rhombohedral Cs₂Cl [R3̄m, No. 166]
functional: vdW-DF-cx
mean atomic volume: 61.9 Å3/atom

hexagonal NbCuS₂ [P6₃mc, No. 186]
functional: r2SCAN
total magnetic moment per atom: 0.00 μB/atom

monoclinic V₂TaCsO₈ [P2₁/m, No. 11]
functional: r2SCAN
ρ: 4.39 g/cm3
formation energy with respect to competing phases: -22 meV/atom
crystal binding energy relative to isolated atoms: 6.13 eV atom⁻¹

Nd2BeTiO6 [R-3], (0001) surface
functional: r2SCAN
E_surf: 0.89 J m-2

Ca3(CN2)S2 [C2/m]
functional: a hybrid's calculation of manganese's light (HSE06 ΔSCF on r2SCAN+U's structure, scaled to measurement)
Mn²⁺ emission energy: 2.03 eV

orthorhombic CdCa₂As₂ [Cmc2₁, No. 36], neutral Cd vacancy
functional: r2SCAN
change in net spin moment caused by a single vacancy: 0.00 Bohr magnetons

GaSb strained by −0.5% and capped with AlIn₃As₄, cation layer first
functional: PBEsol
absolute value of the barrier strain: 1.63 %

gallium-doped germanium with a dopant concentration of 10^20.35 cm⁻³, grown at 450 °C under a hydrogen partial pressure of 10^−3.5 bar
functional: VASP (PBEsol with hybrid band edges)
log10 p (cm^-3): 20.35

hexagonal MoSe₂ [P6̄2c, No. 190]
functional: optB86b-vdW
mean atomic volume: 21.4 Å3/atom

K2SiP2 [Ibam]
functional: r2SCAN+rVV10
ρ: 2.10 g/cm3
formation energy with respect to competing phases: -104 meV/atom
crystal binding energy relative to isolated atoms: 3.36 eV atom⁻¹

BaRu2Sb2 [I4/mmm]
functional: r2SCAN+rVV10
ρ: 8.04 g/cm3
formation energy with respect to competing phases: 58 meV/atom
crystal binding energy relative to isolated atoms: 4.76 eV atom⁻¹
density of states at the Fermi level: 0.32 per eV per atom

tetragonal NbBa₂O₄ [I4/mmm, No. 139], (001) slab
functional: r2SCAN+rVV10
E_surf: 0.62 J m-2

rock-salt BaO [Fm-3m], (100) surface
functional: r2SCAN+rVV10
ionization energy: 3.23 eV
experiment: BaO (Fm-3m): ionisation energy = 5 eV (photoemission threshold)

MoTe2, doped with 10^18 cm⁻³ Sb, grown at 650 °C with anion share 0.3
functional: VASP (PBEsol)
log10 p (cm^-3): 17.51
thermal ionisation energy of the acceptor: 0.147 eV
supersaturation in energy terms: -0.257 eV

inverse perovskite SnYb₃O, (111) slab
functional: r2SCAN+rVV10
E_surf: 1.36 J m-2

cubic PbAuTh [F4̄3m, No. 216], (110) slab
functional: r2SCAN
E_surf: 0.85 J m-2

Na2ErI4F [Immm]
functional: r2SCAN
ΔE_f: -1.96 eV atom⁻¹

Ge, doped with 10^19.63 cm⁻³ Al, grown at 900 °C
functional: VASP (PBEsol with hybrid band edges)
log10 p (cm^-3): 19.63
thermal ionisation energy of the acceptor: 0.00694 eV
supersaturation in energy terms: -0.484 eV

NaGdS2 [C2/m]
functional: HSE06
theoretical VBM–CBM gap: 3.02 eV
experiment: NaGdS2 (R-3m): band gap = 3.76 eV (doped, band edge in photoluminescence excitation)

monoclinic MoLi₄O₅ [C2/c, No. 15]
functional: PBEsol
total magnetic moment per atom: 0.00 μB/atom

hexagonal Re₃LaB₂ [P6/mmm, No. 191]
functional: PBE
ρ: 13.75 g/cm3
formation energy with respect to competing phases: 212 meV/atom
crystal binding energy relative to isolated atoms: 6.77 eV atom⁻¹
density of states at the Fermi level: 0.85 per eV per atom

hexagonal Zn₃PrP₃ [P6₃/mmc, No. 194]
functional: HSE06
remark: 4f levels left out
theoretical VBM–CBM gap: 0.46 eV

tetragonal LaSb₂O₄Cl [P4/mmm, No. 123]
functional: LDA
mean atomic volume: 15.8 Å3/atom

trigonal WLiSbO₆ [P312, No. 149]
functional: HSE06
theoretical lowest direct bandgap: 3.93 eV

cubic GaPt [Pm3̄m, No. 221]
functional: r2SCAN
theoretical VBM–CBM gap: 0.00 eV
experiment: GaPt (B20, P213): band gap = 0 eV (a metal, no gap)

Ca3Co2Al4Si7 [P-3m1]
functional: r2SCAN
mean atomic volume: 18.4 Å3/atom

AlNaSi₂O₆ jadeite
functional: r2SCAN
total magnetic moment per atom: 0.00 μB/atom

monoclinic In₃Ir₄GeB₂ [C2, No. 5]
functional: r2SCAN
ρ: 12.94 g/cm3
crystal binding energy relative to isolated atoms: 5.41 eV atom⁻¹
density of states at the Fermi level: 0.298 per eV per atom

orthorhombic CdIr₂Y₂ [Immm, No. 71], (112) slab
functional: r2SCAN
work function φ: 3.60 eV

monoclinic NiMn₃CrSb₄ [Pm, No. 6]
functional: r2SCAN
theoretical VBM–CBM gap: 0.00 eV

B2 ZnY [Pm3̄m, No. 221], face: (1 0 0)
functional: PET-OMat, on slabs that it relaxed and DFT didn't
average surface energy of the equilibrium crystal shape from slabs relaxed only with a machine-learning potential: 0.90 J m-2
percentage of total facet area on the dominant form of the equilibrium habit, from slabs relaxed by a machine-learned force field (MLFF) alone: 93 %
equilibrium morphology flatness (slabs optimized with a machine-learning force field alone): 1
elongation of the equilibrium crystal habit, based on surface slabs optimised with a machine-learned potential alone: 1
Wulff shape sphericity from slabs relaxed only with a machine-learned potential: 0.92
relative area of {100} on the equilibrium crystal shape (ECS), from slabs optimised with an ML interatomic potential alone: 7 %

tetragonal GaZnCo₂ [I4/mmm, No. 139]
functional: r2SCAN
ρ: 8.94 g/cm3
crystal binding energy relative to isolated atoms: 3.51 eV atom⁻¹
density of states at the Fermi level: 0.542 per eV per atom